Crystal & Symmetry & Case & Functional & Remark & Result & experiment \\
\hline
TaWCo₃Cu & #160 & - & MACE-MPA-0 (machine-learned potential) & - & shear modulus (Hill average) 77.40 GPa; Young's modulus (Hill average) 208.8 GPa; elastic constant C11 356.3 GPa; elastic constant C12 197.7 GPa; elastic constant C13 163.7 GPa; elastic constant C33 316.5 GPa & - \\
Sn₃SiGe₄ & #8 & - & GGA-PBE & - & shortest distance from Sn to its first shell of neighbours 2.607 Å; longest distance from Sn to its first shell of neighbours 2.807 Å & - \\
K₂Ca₂AsBi & #99 & - & GGA-PBEsol & - & bulk modulus 20 GPa & - \\
PtCd₂ & #225 & - & GGA-PBE & - & elastic constant C44 16.54 GPa & - \\
SrVGe₃O₉ & #188 & - & r²SCAN & - & magnetic moment 0.00 μB per atom & - \\
FeSeO₄ & #63 & - & HSE & not the ground state & magnetic moment 0.33 μB per atom & - \\
GaAlPSb & #160 & - & SevenNet-l3i5 (machine-learned potential) & - & volume 25.4 Å³ per atom & - \\
h-BN & #194 & +1.6% [1-100] uniaxial strain & rev-vdW-DF2 & - & volume 9.1 Å³ per atom & unstrained BN (P63/mmc): volume = 9.04 Å³/atom (diffraction) \\
Bi2SSeTe & - & sheet & GGA-PBE & - & theoretical band gap 1.30 eV & - \\
NaBiRu2O6 & P4mm & - & GGA-PBE & - & density of states within about 0.2 eV of the Fermi level 0.568 states/eV per atom; spin polarisation near the Fermi level -7.76 % & - \\
GdAg₂Zn₉ & #194 & - & PBE+U & - & formation energy -0.15 eV per atom & - \\
Li₂TaNbO₆ & #148 & (0001)-plane biaxial strain: +0.8% & GGA-PBEsol & - & volume 10.7 Å³ per atom & - \\
LaY4N5 & R-3m & - & GGA-PBE & without LO-TO splitting & highest zone-center phonon 530 cm⁻¹ & - \\
HfSiC₂ & #156 & P3m1 ordering, 12% unlike pairs & HSE06@PBE & - & theoretical band gap 1.47 eV & - \\
WTaS₄ & #164 & - & RPBE & - & theoretical band gap 0.00 eV & - \\
L11 NiCu & - & - & GGA-PBE & doubtful & density of states within about 0.2 eV of the Fermi level 0.842 states/eV per atom & - \\
TiRuO₃ & #161 & -3% (0001) biaxial strain, out-of-plane dimension fixed & MACE-MPA-0 (machine-learned potential) & - & energy relative to the unstrained cell 30.03 meV/atom; mean in-plane stress, positive in tension -16.98 GPa & - \\
CdGeCl₆ & - & free-standing 2D crystal & PBE+SOC & - & electron affinity 4.75 eV & - \\
L1₂-ordered Pt₃Ag & - & (110)-plane biaxial strain: +0.5% & LDA & doubtful & mean Fermi velocity 4.117 10⁵ m/s & - \\
In₃BN₄ & #156 & - & SCAN & - & volume 13.2 Å³ per atom & - \\
Hg₂AsI & #160 & - & PW91 & - & volume 33.5 Å³ per atom & - \\
phenacite-type Ge₃N₄ & - & -2.25% [1-100] uniaxial strain & HSE06@PBE & - & theoretical smallest direct gap 3.724 eV & - \\
olivine-type LiCoPO₄ & - & - & GGA-PBE & doubtful & hole mass (harmonic mean over directions) 6.942 m_e & - \\
TaNb₂CN₂ & #187 & - & PET-MAD-S 1.6 (machine-learned potential) & - & shear modulus (Hill average) 196.8 GPa; Young's modulus (Hill average) 473.7 GPa; elastic constant C11 525.5 GPa; elastic constant C12 141.3 GPa; elastic constant C13 90.59 GPa; elastic constant C33 713.9 GPa & - \\
Li2CoCuO4 & I-4m2 & - & PET-OMat-S (machine-learned potential) & - & elastic constant C44 82.19 GPa; Poisson's ratio (Hill average) 0.234; longitudinal speed of sound in a polycrystal 6.649 km/s; transverse speed of sound in a polycrystal 3.919 km/s; elastic Debye temperature 630.1 K & - \\
SnGe₂Si₅ & #156 & (0001)-plane biaxial strain: +0.8% & GGA-PBEsol & - & volume 22.5 Å³ per atom & - \\
CuBiO₂ & #71 & (010)-plane biaxial strain: -0.75% & GGA-PBEsol & - & electron effective mass 0.36 electron masses & - \\
SrMnB₃O₇ & #67 & - & PBE+U & - & formation energy -2.85 eV per atom & - \\
Hg₄SeTe₃ & #115 & - & r²SCAN & - & shear modulus (Hill average) 12.97 GPa; Young's modulus (Hill average) 35.30 GPa; elastic constant C11 64.95 GPa; elastic constant C12 25.21 GPa; elastic constant C13 37.44 GPa; elastic constant C33 51.41 GPa & - \\
2H-Ag & - & - & SevenNet-l3i5 (machine-learned potential) & - & lowest optical phonon at the zone centre (negative if imaginary) 63.50 cm⁻¹ & - \\
HfSe₂ & #14 & (100)-plane biaxial strain: +2% & r²SCAN & - & lowest optical phonon at the zone centre (negative if imaginary) 47.96 cm⁻¹ & - \\
B20 RuSi & - & - & LDA & doubtful: it includes the strain energy of another functional's geometry & formation energy -0.66 eV per atom & RuSi (phase not stated): formation enthalpy = -84.5 kJ/mol (298 K) \\